Within r²SCAN+U, FeInF6 in R-3 is found to have a calculated smallest direct band-gap energy Eg,dir of 3.90 eV.
Within HSE, BaMg2F6 in P4/mmm is found to have a calculated smallest direct band-gap energy Eg,dir of 9.53 eV.
beta-Na3SbS4 was studied in GGA-PBE, where its calculated bandgap equals 1.90 eV.
Within r²SCAN+rVV10, Ba4S3I2 in C2/m is found to have a formation energy from the elements of -2.25 eV/atom.
CePtSi2 in Cmcm was studied in r²SCAN, where its max. atomic moment equals 0.87 Bohr magnetons, its μ0M equals 0.00 T, its magnitude of the spin polarisation P at the Fermi energy equals 0.0 % and its lowest energy among non-FM spin configurations, referenced to FM equals -7 meV per magnetic atom. When it is measured, the ordered moment is 0.45 μB (CeNiGe2-type orthorhombic, powder, for Ce, 0.3 K, neutron diffraction).
NaZnP in P4/nmm was studied in r²SCANh, where its calculated bandgap equals 1.75 eV.
CaPt2B2 in Fddd was studied in GGA-PBE, where its volume per atom equals 15.7 Å³/atom.
CsMgSb in P63/mmc was studied in r²SCAN, where its density ρ equals 3.75 g/cm^3, its formation energy with respect to competing phases equals 121 meV atom⁻¹ and its cohesive energy of the solid equals 2.27 eV/atom.
Within HSEsol, LaGeCl7 in P-3 is found to have a volume per atom of 42.0 Å³/atom.
Within r²SCAN, Rb2TaBr6Cl in Fd-3m is found to have a net spin moment of 0.00 μ_B/atom.
Within r²SCAN+U, Ba2TiReO6 in P4/mmm is found to have a formation energy with respect to competing phases of 0 meV atom⁻¹.
K2CrO3 in Cmcm was studied in r²SCAN+U, where its density ρ equals 2.75 g/cm^3.